DFT results

formula; symmetry; case; method; remark; result; measured
SnSi3CGe3; Pmm2; neutral Ge-on-Sn antisite, 32-atom cell; LAK; -; mean density of states in a window of roughly ±0.4 eV centred on E_F 0.093 states/eV per atom; -
ordered MoVS₁.₅Se₂.₅; P3m1; Bi substituting for vanadium (next to 6 Se), on 1 of 6 sublattice sites; PBEsol+DMFT; -; "maximum dynamically screened moment of a d shell in the paramagnetic state 0.596 Bohr magnetons; maximum short-time (τ = 0) d-shell moment 1.869 Bohr magnetons"; -
infinite-layer LaNiO₂; -; Cl substituting for O, on 1 of 16 sublattice sites; DFT (PBEsol); -; "mean density of states in a window of roughly ±0.4 eV centred on E_F 0.185 states/eV per atom; net magnetic moment of the simulation cell (spin only) 0.000 Bohr magnetons; maximum local spin moment 0.691 Bohr magnetons"; -
Y₈NSe₃S₃; R3̄m; -; DFT (PBEsol); -; mean density of states in a window of roughly ±0.4 eV centred on E_F 0.392 states/eV per atom; -
cesium platinum chloride Cs₂PtCl₄; P4/mmm; neutral Cs vacancy, pure-element reservoirs, 28-atom supercell; hybrid DFT (HSE06); doubtful: it includes the strain energy of another functional's geometry; formation energy 5.1 eV; -
Zr-In-Al compound ZrIn₂Al; I4/mmm; (100) surface plane, 10.3 Å thin film; hybrid DFT (HSE06); -; calculated band gap 0.0 eV; -
lithium platinum hydride Li₂PtH₆; Fm3̄m; -; hybrid DFT (HSE06); -; "a 6.676 Å; density 4.799 g/cm^3; mean NN distance 1.792 Å; shortest interatomic distance d_min 1.629 Å"; a = 6.768 Å (295 K, powder X-ray diffraction)
ordered Ga₀.₆₂₅Al₀.₃₇₅P₀.₃₇₅As₀.₆₂₅; P3m1; -; mTASK; -; "calculated largest energy gap near the Fermi level 1.977 eV; calculated energy separation between the highest filled and lowest empty states 1.977 eV"; -
Ca-Mg-Pd compound CaMgPd; Pnma; (010) surface plane, 8.6 Å thin film; DFT (r2SCAN); -; surface energy 0.9 J m-2; -
Sc-Cu-Zn compound Sc₂Cu₂Zn₃; C2/m; -; DFT (r2SCAN); -; "a 9.039 Å; unit-cell parameter b 4.124 Å; unit-cell parameter c 6.354 Å"; -
Mn-Fe-Co-Ni compound MnFeCo₃Ni₃; Pmmm; -; DFT (r2SCAN); -; "mean density of states in a window of roughly ±0.4 eV centred on E_F 0.689 states/eV per atom; spin polarisation in the vicinity of the Fermi level -55.33 %; maximum local spin moment 3.525 Bohr magnetons"; -
CsCl-type CsH; Pm3̄m; (110) surface plane, 7.9 Å thin film; DFT (r2SCAN); doubtful: the cell, or its vacuum, may be too small for this result; electron affinity 0.4 eV; -